{"formula": "cubic antiperovskite Ca3SiO", "xc": "DFT (r2SCAN)", "atomic volume [Å3/atom]": 20.9, "measured": "Ca3SiO (Pnma): volume 20.98 Å³/atom (diffraction)"}
{"formula": "GeSb2Se2Te2", "sg": "Imm2", "case": "pressure: 1 GPa", "xc": "PET-MAD-S 1.6 (machine-learned potential)", "atomic volume [Å3/atom]": 29.4}
{"formula": "TiMoC2", "sg": "P-3m1", "xc": "DFT-PBEsol", "atomic volume [Å3/atom]": 10.5}
{"formula": "ZrTi3O8", "sg": "P2/m", "case": "-3% biaxial strain in the (100) plane", "xc": "DFT-PBE", "atomic volume [Å3/atom]": 11.0}